DFT results

formula	symmetry	system	theory	remark	result	experimental value
rhombohedral ordered In0.5Ga0.5Se	R3m	-	r2SCAN+D3(BJ)	-	enthalpy of formation -0.65 eV atom⁻¹	-
rhombohedral Sc2ZnO4	R3m	-	MACE-MPA-0 (machine-learned potential)	-	bulk elastic modulus 147 GPa	-
orthorhombic ordered TiNCl0.5Br0.5	Pmm2	-0.75% biaxial strain parallel to (001)	PBE+D3(BJ)	-	cell volume per atom 17.1 A^3/atom	-
tetragonal SrZrO3	P4/mbm	-	r2SCAN	doubtful: it includes the strain energy of another functional's geometry	relative total energy (Pm-3m phase taken as zero) -33.41 meV/atom	-
tetragonal Ca5Ge3H	I4/mcm	-	PET-OMAD-S (machine-learned potential)	-	enthalpy of formation -0.68 eV atom⁻¹	-
KScZr2O6	Amm2	at 16 GPa	PBE	-	calculated min. direct gap 3.933 eV	-
orthorhombic LaYHf2O7	Imma	-	SevenNet-l3i5 (machine-learned potential)	-	cell volume per atom 13.8 A^3/atom	-
cubic LaAlO3	Pm-3m	ε = +3% along [110], all other strain components zero	PBEsol	-	calculated Eg 3.16 eV	unstrained LaAlO3 (R-3c): band gap 5.6 eV (single crystal, optical measurement)
rhombohedral Ni3CuAl4	R-3m	-2% biaxial strain parallel to (0001)	PBEsol	-	cell volume per atom 11.6 A^3/atom	-
ordered Ta0.5Nb0.5MoSe4	-	nanosheet	r2SCAN	-	electron work function 5.63 eV	-
tetragonal Mn3Co	P4/mmm	-	PBE	doubtful	enthalpy of formation 0.04 eV atom⁻¹	-
tetragonal BaCuGaP2	I-4m2	-	WC	doubtful	DOS near EF (about ±0.2 eV) 0.111 states/eV per atom	-
orthorhombic PdNiGe2	Pmc21	-	PBEsol	-	DOS near EF (about ±0.2 eV) 0.259 states/eV per atom	-
rhombohedral GeSiCSn	R3m	strained +1.5% in shear between [1-100] and [11-20]	PBEsol	-	DOS near EF (about ±0.2 eV) 0.052 states/eV per atom; strain energy 0.877 meV/atom; shearing stress (τ) 1.013 GPa	-
monoclinic Pb2HfRuO6	C2/m	-	PBE	-	density ρ 9.826 g/cm^3; mean nearest-neighbour distance 2.139 Å; a 9.910 Å; b-axis lattice constant 5.733 Å; unit-cell edge length c 5.766 Å; lattice angle β of the conventional cell 125.4 °	-
tetragonal Ti2CS2	I4/mmm	-1% biaxial strain parallel to (001)	PBE+D3(BJ)	-	cell volume per atom 16.4 A^3/atom	-